Calculated properties

We ran HSE06 hybrid DFT on O-site F (site 3 of 4) in lanarkite-type Pb2MoO5 (1 in every 20 substituted) and found that its lattice parameter a is 14.31 Å, its lattice constant b is 5.876 Å, its lattice constant c is 7.548 Å, its average distance from the dopant site to its nearest neighbor is 1.970 Å and its relative change in mean atomic volume is 1.257 %. When In-site Ga in Au6 In1 (P4/mmm) (1 in every 4 substituted) is calculated with r2SCAN meta-GGA, the lattice parameter a is 4.028 Å, the lattice constant c is 8.279 Å, the average distance from the dopant site to its 12 nearest neighbors is 2.897 Å and the relative change in mean atomic volume is -0.895 %. When ReAgF6 (R-3) is calculated with r2SCAN meta-GGA, the lattice parameter a is 5.259 Å and the lattice constant c is 15.14 Å. When Se substituting for P in K3BP2 (C2/c) (1 in 8) is calculated with HSE06 hybrid DFT, the lattice parameter a is 9.402 Å, the lattice constant b is 9.040 Å, the lattice constant c is 8.949 Å, the average distance from the dopant site to its nearest neighbor is 1.962 Å and the relative change in mean atomic volume is 0.773 %. When Te-site Nb in O3 Te1 (P6322) (1 in every 12 substituted) is calculated with r2SCAN meta-GGA, the lattice parameter a is 4.790 Å, the lattice constant c is 4.472 Å, the average distance from the dopant site to its 6 nearest neighbors is 1.967 Å and the relative change in mean atomic volume is 1.396 %. When Rh substituting for Ir (next to 6 Ga and 7 Ir) in Ir2Ga (P2/m) (1 in 16) is calculated with r2SCAN meta-GGA, the lattice parameter a is 4.616 Å, the lattice constant b is 2.803 Å, the lattice constant c is 6.577 Å, the average distance from the dopant site to its 13 nearest neighbors is 2.761 Å and the relative change in mean atomic volume is -0.150 %. When Au1 Co1 S2 (P2/c) is calculated with r2SCAN meta-GGA, the lattice parameter a is 6.784 Å, the lattice constant b is 3.362 Å and the lattice constant c is 5.880 Å. We ran r2SCAN+D3(BJ) on Se-site S (site 1 of 2) in Pd3 Se4 (R-3m) (1 in every 16 substituted) and found that its lattice parameter a is 3.735 Å, its lattice constant c is 33.48 Å, its average distance from the dopant site to its 3 nearest neighbors is 2.421 Å and its relative change in mean atomic volume is -0.666 %. When a (11-20)-cut slab of Fr1 Lu1 Se2 (~8 Å thick, indexed on the ordered crystal's axes) is calculated with DFT (PBEsol), the lattice parameter a is 7.141 Å, the lattice constant b is 8.692 Å, the mean nearest-neighbor separation is 2.919 Å and the thickness d from the bottommost to the topmost atom is 7.165 Å. We ran HSE06 hybrid DFT on Ca3 Mo1 O6 (R-3) and found that its lattice parameter a is 9.334 Å and its lattice constant c is 10.95 Å. When FeCuO (P4/nmm) is calculated with rVV10 (remark: not the ground state), the lattice parameter a is 2.823 Å, the lattice constant c is 8.256 Å, the density ρ is 6.836 g/cm^3, the mean nearest-neighbor separation is 2.135 Å and the mean interlayer spacing ⟨d⟩ is 8.256 Å. When Ge-site Na in kesterite Cu2ZnGeS4 (I-4) (1 in every 4 substituted) is calculated with r2SCAN meta-GGA, the lattice parameter a is 5.316 Å, the lattice constant c is 10.73 Å, the average distance from the dopant site to its 4 nearest neighbors is 2.564 Å and the relative change in mean atomic volume is 2.274 %. When Au6 Ga1 Zn1 (C2/m) is calculated with DFT (PBEsol), the lattice parameter a is 5.963 Å, the lattice constant b is 6.013 Å and the lattice constant c is 7.882 Å. We ran r2SCAN+rVV10 on Cl6 Mg1 Mn2 (C2/m) (remark: not the ground state) and found that its lattice parameter a is 15.71 Å, its lattice constant b is 3.653 Å and its lattice constant c is 7.197 Å. We ran r2SCAN meta-GGA on N-site S (site 2 of 2) in As2 Ga7 N2 P3 (P1) (1 in every 4 substituted) and found that its lattice parameter a is 3.819 Å, its lattice constant b is 6.484 Å, its lattice constant c is 11.14 Å, its average distance from the dopant site to its 4 nearest neighbors is 2.420 Å and its relative change in mean atomic volume is 4.576 %. When Ge7 Mo3 Si1 Ta1 (Pm) is calculated with r2SCAN meta-GGA, the lattice parameter a is 6.363 Å, the lattice constant b is 3.439 Å and the lattice constant c is 8.640 Å. We ran r2SCAN meta-GGA on ordered W0.25Mo0.75 (Fm-3m) and found that its lattice parameter a is 6.308 Å. We ran r2SCAN+D3(BJ) on Se1 Te1 Zr1 (P21/m) and found that its lattice parameter a is 6.590 Å, its lattice constant b is 3.891 Å, its lattice constant c is 6.734 Å, its density ρ is 5.731 g/cm^3, its mean nearest-neighbor separation is 2.751 Å and its interaxial angle β in the conventional cell is 91.76 deg. When Br2 Se2 Zr1 (C2/m) is calculated with HSE06+D3, the lattice parameter a is 6.782 Å, the lattice constant b is 12.42 Å and the lattice constant c is 7.214 Å. We ran r2SCAN meta-GGA on Ag4 Al1 Zn5 (P4/mmm) and found that its lattice parameter a is 2.795 Å, its lattice constant c is 19.93 Å, its density ρ is 8.377 g/cm^3, its mean nearest-neighbor separation is 2.794 Å and its shortest interatomic distance d_min is 2.793 Å. When Cs2 F6 Na1 W1 (Fm-3m) is calculated with r2SCAN meta-GGA, the lattice parameter a is 8.815 Å. We ran r2SCAN meta-GGA on Ga-site Al (site 2 of 3) in Ga4 La2 Sn1 Zn3 (C222) (1 in every 12 substituted) and found that its lattice parameter a is 6.200 Å, its lattice constant b is 6.206 Å, its lattice constant c is 10.72 Å, its average distance from the dopant site to its 4 nearest neighbors is 2.573 Å and its relative change in mean atomic volume is 0.062 %. We ran r2SCAN meta-GGA on Co2 P4 Sr1 (I4/mmm) and found that its lattice parameter a is 6.576 Å, its lattice constant c is 5.313 Å, its density ρ is 4.761 g/cm^3, its mean nearest-neighbor separation is 2.291 Å and its average bond length from Sr to its 24 closest atoms is 3.448 Å. When Ti-site Ta in L12 TiAl3 (Pm-3m) (1 in every 8 substituted) is calculated with r2SCAN meta-GGA, the lattice parameter a is 3.958 Å, the average distance from the dopant site to its 12 nearest neighbors is 2.810 Å and the relative change in mean atomic volume is 0.145 %. When Ga2 Ti5 Zn1 (I4/mmm) is calculated with r2SCAN meta-GGA, the lattice parameter a is 3.998 Å, the lattice constant c is 15.80 Å, the density ρ is 5.838 g/cm^3, the mean nearest-neighbor separation is 2.787 Å and the shortest interatomic distance d_min is 2.774 Å. We ran DFT (PBEsol) on cristobalite-like GeSe2 (I-42d) and found that its lattice parameter a is 5.777 Å and its lattice constant c is 9.624 Å. In experiments on it, a = 5.731, c = 9.691 Å (powder X-ray diffraction). We ran r2SCAN meta-GGA on Zn-site In in ZnSiO3 ilmenite (1 in every 8 substituted) and found that its lattice parameter a is 4.773 Å, its lattice constant c is 14.16 Å, its average distance from the dopant site to its 3 nearest neighbors is 2.122 Å and its relative change in mean atomic volume is 3.874 %. We ran r2SCAN meta-GGA on YFe2GeP (I4mm) and found that its lattice parameter a is 3.899 Å and its lattice constant c is 9.661 Å. When a substitutional Co dopant in bcc V (12.5% Co-doped) is calculated with r2SCAN meta-GGA, the lattice parameter a is 2.938 Å, the average distance from the dopant site to its 8 nearest neighbors is 2.544 Å and the relative change in mean atomic volume is -4.348 %. When Sr-site Zr in As2 Cr1 Cu1 Sr1 (I-4m2) (1 in every 5 substituted) is calculated with r2SCAN meta-GGA, the lattice parameter a is 4.005 Å, the lattice constant c is 12.22 Å, the average distance from the dopant site to its 8 nearest neighbors is 3.171 Å and the relative change in mean atomic volume is -4.504 %. We ran HSE06 hybrid DFT on S-site As in Ag2 Mg1 S4 Sn1 (P-42m) (1 in every 16 substituted) and found that its lattice parameter a is 5.663 Å, its lattice constant c is 6.048 Å, its average distance from the dopant site to its 4 nearest neighbors is 2.579 Å and its relative change in mean atomic volume is 0.706 %. When Zr-site La (site 1 of 2) in ordered Ba0.25Sr0.75ZrO3 (Pm) (1 in every 8 substituted) is calculated with r2SCAN meta-GGA, the lattice parameter a is 5.886 Å, the lattice constant b is 8.369 Å, the lattice constant c is 5.922 Å, the average distance from the dopant site to its 6 nearest neighbors is 2.314 Å and the relative change in mean atomic volume is 3.100 %.